First-principles data

At the WC level, La3ZnIn2 (P4/mmm) (remark: without LO-TO splitting) shows a highest-frequency Γ mode without LO–TO splitting of 132 cm-1.

According to DFT (PBEsol), Nb4SnC2P (P-6m2) (remark: without LO-TO splitting) has a highest-frequency Γ mode without LO–TO splitting of 637 cm-1.

According to DFT (r2SCAN), orthorhombic Cd3Ag (Cmmm, #65) (remark: without LO-TO splitting) has a highest-frequency Γ mode without LO–TO splitting of 152 cm-1.

According to PET-OMat-S (machine-learned potential), trigonal ZrTi2Pd3Si3 (P3m1, #156) (remark: without LO-TO splitting) has a highest-frequency Γ mode without LO–TO splitting of 310 cm-1.

At the DFT (PBEsol) level, tetragonal KNaLiVSe4 (I-4, #82) (remark: without LO-TO splitting) shows a highest-frequency Γ mode without LO–TO splitting of 364 cm-1.

At the SevenNet-0+D3(BJ) (machine-learned potential) level, monoclinic SrCF (C2/m, #12) (remark: without LO-TO splitting) shows a highest-frequency Γ mode without LO–TO splitting of 1943 cm-1.

At the DFT (r2SCAN) level, ferroelectric lithium metatantalate (R3c, #161) (at 5 GPa) (remark: without LO-TO splitting) shows a highest-frequency Γ mode without LO–TO splitting of 933 cm-1.

According to DFT (r2SCAN), CaPdF6 (Fm-3m) (+3% biaxial strain in the (111) plane) (remark: without LO-TO splitting) has a highest-frequency Γ mode without LO–TO splitting of 623 cm-1.

At the DFT (r2SCAN) level, YInSe3 (P21/m) (remark: without LO-TO splitting) shows a highest-frequency Γ mode without LO–TO splitting of 257 cm-1.

In experiments on WSSe (Janus 2H-type monolayer, P3m1), the highest zone-centre phonon is 420 cm⁻¹ (monolayer, 298 K, Raman). At the r2SCAN+D3(BJ) level, hexagonal WSSe (P-6m2, #187) (+1.2% shear strain between [1-100] and [0001]) (remark: without LO-TO splitting) shows a highest-frequency Γ mode without LO–TO splitting of 431 cm-1.

According to hybrid DFT (HSE06), cubic BaMoO3 (-1% uniaxial strain along [111]) (remark: without LO-TO splitting) has a highest-frequency Γ mode without LO–TO splitting of 551 cm-1.

According to MACE-MPA-0 (machine-learned potential), tetragonal Ti6Nb4CoPd (I4/mmm, #139) (remark: without LO-TO splitting) has a highest-frequency Γ mode without LO–TO splitting of 238 cm-1.